DFT results

Formula & Space group & Case & Functional & Remark & Result & observed \\
\hline
ZrZnAl2 & P4/mmm, tetragonal & under an applied pressure of 1.5 GPa & MS-PBEl & - & DOS within ~0.2 eV of E_F 0.242 states/eV per atom; mean magnitude of the group velocity on the Fermi surface 8.471 10⁵ m/s & - \\
In2SnS & I-42d, tetragonal & - & DFT-HSE06 & - & enthalpy of formation -0.3 eV per atom & - \\
Zn3S2Te & I-4m2, tetragonal & +2.4% biaxial strain parallel to (001) & PET-OMat-S (machine-learned potential) & - & energy relative to the unstrained structure 6.008 meV atom⁻¹; mean in-plane stress (negative in compression) 1.764 GPa & - \\
TaAgAl2 & P4/mmm, tetragonal & - & OFR2 & - & enthalpy of formation -0.2 eV per atom & - \\
ZrGe3S2Se6 & Pm, monoclinic & - & DFT (LDA) & - & DOS within ~0.4 eV of E_F 0.318 states/eV per atom & - \\
LuTeCl & P4/nmm & - & DFT-HSE06 & - & calculated bandgap 1.4 eV & - \\
AuCu4 & I4/m, tetragonal & - & DFT-PBEsol & - & softest optical mode frequency at q = 0 (negative if unstable) 122.1 cm-1 & - \\
Ca2GaNbO6 & I4/m, tetragonal & - & MACE-MPA-0+D3(BJ) (machine-learned potential) & - & V/N 12 Å^3/atom & - \\
AlSc2In & Pmmm, orthorhombic & - & DFT-r2SCAN & - & V/N 21 Å^3/atom & - \\
Sn2GeS2Se4 & P3m1, trigonal & - & rVV10 & - & V/N 25 Å^3/atom & - \\
Cs2BiOF5 & I4mm, tetragonal & - & DD-RSH-CAM+SOC & - & calculated bandgap 7.4 eV & - \\
TiSnO4 & Cmmm, orthorhombic & - & DFT-r2SCAN & - & V/N 11 Å^3/atom & - \\
BeZnS2 & Cm, monoclinic & - & DFT-r2SCAN & - & orientationally averaged electronic relative permittivity ε_r,∞ 5.219; static refractive index n(0) averaged over directions 2.284 & - \\
Mg2Ag2Ga2Se3S3 & P1, triclinic & - & r2SCAN+D3(BJ) & - & enthalpy of formation -0.9 eV per atom & - \\
MoO3-II & - & ε_[001] = -1.5%, uniaxial & DFT-HSE06 & - & calculated lowest direct band-gap energy E_dir 4.289 eV & MoO3 (orthorhombic alpha-MoO3, Pnma): smallest direct gap 3.2 eV (nanostructure, diffuse reflectance spectroscopy) \\
BaSrNBr & R3m & - & vdW-DF2 & without LO-TO splitting & highest optical phonon frequency at Γ 350 cm-1 & - \\
Ba2Er2O5 & C2/m, monoclinic & +1.5% biaxial strain parallel to (010) & rigid-ion Morse (force field) & - & energy relative to the unstrained structure 3.427 meV atom⁻¹; mean in-plane stress (negative in compression) 2.085 GPa & - \\
Be3CdZn3S7 & R3m, rhombohedral & - & r2SCAN+D3(BJ)-ATM & - & enthalpy of formation -1.0 eV per atom & - \\
Mg6InSn & P-6m2 & - & AM05 & - & calculated bandgap 0.0 eV & - \\
CsAgC2 & P4/mmm & - & r2SCAN+rVV10 & - & calculated lowest direct band-gap energy E_dir 2.453 eV & - \\
Er2SbSe & R-3m & - & WC & - & DOS within ~0.2 eV of E_F 8.872 states/eV per atom; mean magnitude of the group velocity on the Fermi surface 0.194 10⁵ m/s; spin polarisation near the Fermi level -98.55 %; largest on-site spin moment 2.448 μB & - \\
TaRe3 & P4/nmm & - & DFT-r2SCAN & - & density 19.80 g/cm³; average nearest-neighbor distance 2.695 Å; length of lattice vector a 3.134 Å; cell parameter along the c axis 12.63 Å; mean radius of the first coordination shell around the rhenium site 2.803 Å & TaRe3 (I-43m): density 19.3 g/cm³ (approximate) \\
RbKBaSrI6 & R3, rhombohedral & - & MS-PBEl & - & enthalpy of formation -1.8 eV per atom & - \\
BeMn3Te4 & P3m1, trigonal & using the BeCd3Te4 cell parameters & PBEsol+DMFT & - & largest screened d-shell local moment in the paramagnetic phase 4.834 μB; highest instantaneous on-site magnetic moment of the d electrons 4.851 μB & - \\
Hg2Zn3STe4 & R3m, rhombohedral & - & PET-MAD-S 1.6 (machine-learned potential) & - & second-order elastic constant C44 17.34 GPa; Voigt-Reuss-Hill Poisson ratio ν_VRH 0.326; polycrystalline longitudinal sound velocity 3.292 km/s; v_t (polycrystal) 1.673 km/s; Debye temperature from elastic constants 181.1 K & - \\
AuPt & P-6m2, hexagonal & - & HSE12s & - & DOS within ~0.2 eV of E_F 0.504 states/eV per atom; mean magnitude of the group velocity on the Fermi surface 7.302 10⁵ m/s & - \\
Ru3Zn & I4/mmm, tetragonal & - & PET-OMat-S (machine-learned potential) & - & bulk elastic modulus 233 GPa & - \\
Al4PAs3 & Pmm2, orthorhombic & ε_[001] = -1.5%, uniaxial & DFT-r2SCAN & without LO-TO splitting & highest optical phonon frequency at Γ 423 cm-1 & - \\
KNbO3 & P4mm, tetragonal & ε_[001] = -4.5%, uniaxial & DFT (LDA) & - & V/N 12 Å^3/atom & unstrained KNbO3 (P4mm): volume 12.98 Å³/atom (diffraction) \\
NaLiTe & P4/nmm, tetragonal & - & DFT-PBEsol & - & enthalpy of formation -1.0 eV per atom & - \\
HOF & P212121, orthorhombic & - & HSE06+D3 & without LO-TO splitting & highest optical phonon frequency at Γ 3445 cm-1 & - \\
LaRuNiP2 & I-4m2 & - & MACE-MPA-0 (machine-learned potential) & - & Hill shear modulus 41.54 GPa; Hill-averaged Young's modulus 110.2 GPa; second-order elastic constant C11 211.0 GPa; second-order elastic constant C12 79.86 GPa; second-order elastic constant C13 81.97 GPa; second-order elastic constant C33 104.8 GPa & - \\